Calculated properties

When orthorhombic Ba1 O2 S1 Si1 [Pna2<sub>1</sub>] is calculated with r2SCAN+rVV10, the density ρ is 3.80 g cm⁻³ and the cohesive energy per atom is 5.91 eV per atom.
When rhombohedral calcium aluminum arsenide (CaAl<sub>2</sub>As<sub>2</sub>) [R-3m] is calculated with r2SCAN+rVV10, the magnetic moment is 0.00 μB/atom.
When monoclinic As<sub>2</sub>Te<sub>3</sub> is calculated with DFT (r2SCAN), the magnetic moment is 0.00 μB/atom.
As measured, Al2O3 (R-3c) has a linear thermal expansion coefficient of 8.3 10⁻⁶/K (sapphire, single crystal). We ran DFT (r2SCAN) on α-Al<sub>2</sub>O<sub>3</sub> [R-3c] and found that its mean linear thermal expansion coefficient at 300 K within the full quasi-harmonic approximation (r2SCAN) is 5.7 ppm/°C and its absolute ratio of negative- to positive-Grüneisen mode contributions to thermal expansion at 300 K, calculated with r²SCAN is 0.0 %.
We ran G0W0@HSE06 on monoclinic Ge3 Mn2 O8 [C2/m] (start: HSE06) and found that its HSE06+G0W0 band gap is 4.55 eV, its G0W0/HSE06 lowest spin-allowed direct bandgap is 4.56 eV, its CBM exchange splitting (G0W0, HSE06 starting point) is 0.00 eV and its valence band edge spin splitting (HSE06+G0W0) is 0.00 eV.
When tetragonal actinium rhodium phosphide (AcRh<sub>2</sub>P<sub>2</sub>) [I4/mmm] is calculated with DFT (r2SCAN), the magnetic moment is 0.00 μB/atom.
When PrBO3 [Pnma] is calculated with G0W0@r2SCAN, before the exciton (remark: 4f levels left out), the one-shot GW bandgap before subtracting the exciton binding energy is 7.55 eV.
When cubic nickel actinium oxide (NiAcO<sub>3</sub>) [Pm-3m] is calculated with DFT (r2SCAN), the mean atomic volume is 11.8 A^3/atom.
When orthorhombic C3 Cu1 Fe2 N3 [Cmc2<sub>1</sub>] is calculated with DFT (r2SCAN), the magnetic moment is 0.67 μB/atom.
We ran DFT (PBE) on tetragonal magnesium zinc germanide (MgZnGe) [P4/nmm] and found that its formation enthalpy is -0.10 eV per atom.
In experiments on RuTe2 (Pnnm), the volume is 22.66 Å³/atom (diffraction). When RuTe2 [P-3m1] is calculated with r2SCAN+rVV10, the mean atomic volume is 23.9 A^3/atom.
Measurements on As2 S1 Se2 (amorphous) find an optical gap of 1.62 eV (298 K, glass; edge at 15% transmission, 0.178 cm thick (absorption about 8 cm-1), optical transmission). When monoclinic As2 S1 Se2 [Cm] is calculated with hybrid DFT (HSE06), the calculated electronic band gap is 0.88 eV.